With r²SCAN, we obtain for BiSb3Se2Te4 (Imm2) (at 0.5 GPa) an average volume per atom of 30.3 Å³ per atom. Calculations on Al3P2As (Imm2) with HSE06@PBE yield a calculated smallest direct gap of 2.260 eV. Calculations on B2NP (P-4m2) with MACE-MPA-0 (machine-learned potential) (remark: doubtful: it relaxed to a cell whose proportions differ from the given one's by over 8%) yield an elastic constant C44 of 134.0 GPa. With GGA-PBEsol, we obtain for Li2MnV3O8 (P63mc) a maximum atom-resolved spin moment of 4.059 Bohr magnetons. With rev-vdW-DF2, we obtain for Sn3GeO4 (Cm) (under uniaxial strain of +2% in the [001] direction) a strain energy Es of 0.743 meV atom⁻¹ and a stress along the uniaxial loading direction (positive for tension) of 0.565 GPa. With DFT-LDA, we obtain for bcc Sn (Im-3m) an average volume per atom of 25.3 Å³ per atom. In the lab, Sn (I41/amd) shows a volume of 27.05 Å³/atom (diffraction). Calculations on TbAl4 (Imma) (biaxially strained by -3% in the (001) plane) with GGA-PBEsol yield a magnetization M of 1.16 μB per atom. With r²SCAN+D3(BJ), we obtain for K2ClBr (R-3m) (biaxially strained by -0.5% in the (0001) plane) (remark: doubtful) a hole effective mass (harmonic mean over directions) of 1.738 mₑ.